DFT results

Within r2SCAN, the PtPdTe2Se2(010) surface in P21/c (d_slab = 13.0 Å) is found to have a mean NN distance of 2.578 Å, a slab thickness between the outermost nuclei of 11.44 Å and a shortest interatomic distance d_min of 2.486 Å. Within SOGGA, a neutral V(Pt) center (next to 8 Pt and 4 Zn) in Pt6ZnSb in P4/mmm (32-atom supercell, elemental reference states) (remark: doubtful: it includes the strain energy of another functional's geometry) is found to have a formation enthalpy of 2.0 eV. Within vdW-DF2, UBiTe in P4/nmm is found to have a net spin moment of 0.9 μB/atom. Measurements on it find a saturation moment per atom of 0.7333 μB (single crystal, along c, 2 K, VSM magnetisation against field). SnCdHg2Se4 in I-42m was studied in LDA (remark: doubtful: the gap is so narrow that the bands may be crossed or inverted), where its calculated electronic band gap equals 0.1 eV. Within HSE06, a neutral V(As) center (site 7 of 8) in In3Ga5As8 in P1 (32-atom supercell, elemental reference states) (remark: doubtful: it includes the strain energy of another functional's geometry) is found to have a formation enthalpy of 3.8 eV. Within PBE0, ilmenite-type ZnSnO3 is found to have a calculated largest eigenvalue gap in the neighborhood of the Fermi level of 4.131 eV and a calculated HOMO-LUMO gap of 4.131 eV. When ZnSnO3 (R-3) is measured, the optical gap is 3.7 eV (at an unstated temperature, by optical absorption). Within HSEsol, the Ba2GeO4(001) surface in I4/mmm (d_slab = 19.4 Å) is found to have an electron affinity of 0.6 eV. Ti4Ru5Ga in P4/mmm was studied in r2SCAN, where its formation enthalpy equals -0.8 eV atom⁻¹.